BP [P63/mmc]; rSCAN; density of states within about 0.2 eV of the Fermi level: 0.256 states/eV per atom; mean Fermi velocity: 11.35 10⁵ m/s
Mo3IrAgAl3 [P3m1]; r2SCAN+rVV10 (remark: doubtful: the average over energy may be far from the value at the Fermi level itself, and can even change the other way); density of states within about 0.2 eV of the Fermi level: 0.469 states/eV per atom
Pd3Se2 [R32], at 5 GPa; rSCAN; density of states within about 0.2 eV of the Fermi level: 0.347 states/eV per atom
3R-NbS2 [R3m], +4.5% shear deformation between [11-20] and [0001]; optB86b-vdW; density of states within about 0.2 eV of the Fermi level: 0.930 states/eV per atom; mean Fermi velocity: 2.276 10⁵ m/s; energy relative to the unstrained cell: 1.284 meV/atom; shear stress: 0.474 GPa
AgSc2Au [Fm-3m]; PBEsol; density of states within about 0.2 eV of the Fermi level: 0.802 states/eV per atom; mean Fermi velocity: 4.079 10⁵ m/s; Drude plasma energy (mean over directions): 4.563 eV; resistivity times mean free path, ρλ (mean over directions): 11.21 10⁻¹⁶ Ω m²
Mo2Sn3Ge [Fmm2]; BEEF-vdW; density of states within about 0.2 eV of the Fermi level: 0.455 states/eV per atom
PtAsO2F6 [Cmmm]; rVV10; density of states within about 0.2 eV of the Fermi level: 0.544 states/eV per atom; spin polarisation near the Fermi level: -79.19 %; largest spin moment on one atom: 0.343 μB
WSi3C4 [Amm2]; TM; density of states within about 0.2 eV of the Fermi level: 0.385 states/eV per atom
AlSe [P63/mmc]; r²SCAN; density of states within about 0.2 eV of the Fermi level: 0.379 states/eV per atom; mean Fermi velocity: 5.511 10⁵ m/s
Pd, uniaxially strained by +1.6% along [111], zero transverse strain; rSCAN; density of states within about 0.2 eV of the Fermi level: 2.192 states/eV per atom; mean Fermi velocity: 2.882 10⁵ m/s; Drude plasma energy (mean over directions): 7.239 eV; Drude plasma energy (in the basal plane): 7.346 eV; Drude plasma energy (along c): 7.020 eV; resistivity times mean free path, ρλ (mean over directions): 4.448 10⁻¹⁶ Ω m² [measured: unstrained Pd (Fm-3m): plasma energy 5.46 eV (Drude fit by eye to infrared optical constants), plasma energy 6.5 eV (crystalline, Drude fit)]
IrCuSn4 [P4/mmm]; PBEsol; density of states within about 0.2 eV of the Fermi level: 0.361 states/eV per atom; Drude plasma energy (mean over directions): 5.162 eV; Drude plasma energy (in the basal plane): 4.882 eV; resistivity times mean free path, ρλ (mean over directions): 15.76 10⁻¹⁶ Ω m²; resistivity times mean free path, ρλ (in the basal plane): 17.70 10⁻¹⁶ Ω m²; resistivity times mean free path, ρλ (along c): 12.93 10⁻¹⁶ Ω m²
La2PtAl3 [R-3m], P = 0.5 GPa; PBEsol; density of states within about 0.2 eV of the Fermi level: 0.542 states/eV per atom
TaIr [P4/mmm]; PBEsol; density of states within about 0.2 eV of the Fermi level: 0.722 states/eV per atom; mean Fermi velocity: 6.473 10⁵ m/s; shear modulus (Hill average): 121.2 GPa; Young's modulus (Hill average): 320.8 GPa; elastic constant C11: 493.1 GPa; elastic constant C12: 170.4 GPa
Hf2ZrRh [P4/mmm]; r²SCAN; density of states within about 0.2 eV of the Fermi level: 0.913 states/eV per atom; Drude plasma energy (mean over directions): 4.276 eV; Drude plasma energy (in the basal plane): 4.363 eV; Drude plasma energy (along c): 4.096 eV; resistivity times mean free path, ρλ (mean over directions): 11.53 10⁻¹⁶ Ω m²; resistivity times mean free path, ρλ (in the basal plane): 11.48 10⁻¹⁶ Ω m²
SrPt2ZnCd [I-4m2], cell parameters taken from SrPt2ZnIn; PBEsol+SOC; density of states within about 0.2 eV of the Fermi level: 0.410 states/eV per atom
β-Sn [I41/amd], -0.5% uniaxial strain along [001]; HSE06; density of states within about 0.2 eV of the Fermi level: 0.414 states/eV per atom; mean Fermi velocity: 14.43 10⁵ m/s; energy relative to the unstrained cell: 0.117 meV/atom; uniaxial stress, positive in tension: -0.408 GPa
YAgNiB2C [I-4m2]; r²SCAN; density of states within about 0.2 eV of the Fermi level: 0.447 states/eV per atom; Drude plasma energy (mean over directions): 4.627 eV; Drude plasma energy (in the basal plane): 4.812 eV; Drude plasma energy (along c): 4.233 eV; resistivity times mean free path, ρλ (mean over directions): 11.96 10⁻¹⁶ Ω m²; resistivity times mean free path, ρλ (in the basal plane): 10.53 10⁻¹⁶ Ω m²
Mo3In [Pm-3n]; r2SCAN+SOC; density of states within about 0.2 eV of the Fermi level: 0.510 states/eV per atom
Fe4Al3 [I4/mmm]; r2SCAN+rVV10; density of states within about 0.2 eV of the Fermi level: 0.448 states/eV per atom; spin polarisation near the Fermi level: -19.75 %; largest spin moment on one atom: 2.641 μB
Hf2N [I41/amd]; r2SCAN+SOC; density of states within about 0.2 eV of the Fermi level: 0.414 states/eV per atom; energy relative to the P-3m1 structure: 44.53 meV/atom
InCu4Sn [F-43m], on the lattice of AgCu4Sn; HSE06; density of states within about 0.2 eV of the Fermi level: 0.190 states/eV per atom
Pt3Zn5 [Cmmm]; r²SCAN; density of states within about 0.2 eV of the Fermi level: 0.243 states/eV per atom
Ta2CoAl3 [R-3m], P = 7.5 GPa; BEEF-vdW; density of states within about 0.2 eV of the Fermi level: 0.784 states/eV per atom
CuAl [Pm-3m], +2.4% biaxial strain parallel to (001), zero out-of-plane strain; LDA; density of states within about 0.2 eV of the Fermi level: 0.332 states/eV per atom; mean Fermi velocity: 9.027 10⁵ m/s; mean in-plane stress, positive in tension: 5.079 GPa